{"compound": "Li5Fe4Co2As6", "space_group": "Cmm2", "method": "DFT (r2SCAN)", "mass density [g/cm^3]": 5.14, "formation energy with respect to competing phases [meV atom⁻¹]": 55, "atomization energy per atom [eV per atom]": 3.55, "DOS at E_F [per eV per atom]": 0.28}
{"compound": "Sm₃Ir₃O₁₁", "space_group": "Pn3̄, cubic", "method": "DFT (r2SCAN)", "shear modulus [GPa]": 62, "modulus of elasticity in tension [GPa]": 166}
{"compound": "rhombohedral CsGeBr3", "space_group": "R3m", "method": "r2SCAN+rVV10", "mass density [g/cm^3]": 4.24, "formation energy with respect to competing phases [meV atom⁻¹]": -28, "atomization energy per atom [eV per atom]": 3.10}
{"compound": "CuRh₂O₄", "space_group": "Pnma, orthorhombic", "method": "r2SCAN+U", "maximum on-site magnetic moment [μ_B]": 0.48, "volume magnetization μ_0M [T]": 0.00, "energy gain of the FM state over the most stable alternative spin configuration [meV per magnetic atom]": -10, "measured": "CuRh2O4 (tetragonally distorted spinel, I41/amd): ordered moment = 0.56 μB (powder, for Cu, 4 K, neutron scattering)"}
{"compound": "Y₂Co₂Se₅", "space_group": "C2/m, monoclinic", "method": "r2SCAN+rVV10", "volume per atom [Å3/atom]": 22}
{"compound": "Ag3ScZrTe5", "space_group": "C2/m", "method": "DFT (r2SCAN)", "mass density [g/cm^3]": 6.33, "formation energy with respect to competing phases [meV atom⁻¹]": 4, "atomization energy per atom [eV per atom]": 3.69}
{"compound": "V₂AsSe", "space_group": "P6̄m2, hexagonal", "method": "DFT (r2SCAN)", "bulk modulus K [GPa]": 90}
{"compound": "Cs₂Au₃SnBi", "space_group": "R3m, rhombohedral", "method": "DFT (r2SCAN)", "ΔH_f [eV per atom]": -0.3}
{"compound": "Ca₄Cu₃TiO₉", "space_group": "Ima2, orthorhombic", "method": "r2SCAN+U", "calculated minimum direct band gap [eV]": 1.64}
{"compound": "CuMnWO₅F", "space_group": "Pna2₁, orthorhombic", "method": "r2SCAN+U", "mass density [g/cm^3]": 6.82, "formation energy with respect to competing phases [meV atom⁻¹]": 46}
{"compound": "Cu₃VO₃", "space_group": "P3̄, trigonal", "method": "PET-MAD, harmonic, on a structure that the potential relaxed and DFT didn't", "frequency of the softest zone-centre optic mode with a machine-learning interatomic potential (negative when imaginary) [1/cm]": 9, "ω_max(Γ) (MLIP, no LO-TO splitting) [1/cm]": 736, "lowest vibrational wavenumber among modes that double the unit cell (machine-learned force field, negative when imaginary) [1/cm]": 3, "imaginary soft-mode frequency from an ML potential (most negative value, 0 if none) [1/cm]": 0, "upper limit of the phonon spectrum predicted by an ML potential [1/cm]": 737, "⟨ω_ph⟩ (ML potential) [1/cm]": 291}
{"compound": "Mg5NiPdO8", "space_group": "Immm", "method": "hybrid DFT (HSE06)", "ΔH_f [eV per atom]": -2.0}
{"compound": "V9Fe4B2", "space_group": "Cmmm", "method": "DFT (r2SCAN)", "ΔH_f [eV per atom]": -0.3}
{"compound": "Nb3Mn3AlSi2", "space_group": "P-62m", "method": "DFT (r2SCAN)", "bulk modulus K [GPa]": 151}
{"compound": "Ni₃Pd₆Sb", "space_group": "P4/nmm, tetragonal", "method": "DFT (r2SCAN)", "volume per atom [Å3/atom]": 14}
{"compound": "GdFeO3-type SrRuO₃", "method": "DFT (r2SCAN)", "total magnetic moment per atom [μ_B/atom]": 0.4, "measured": "saturation moment per atom = 0.32 μB"}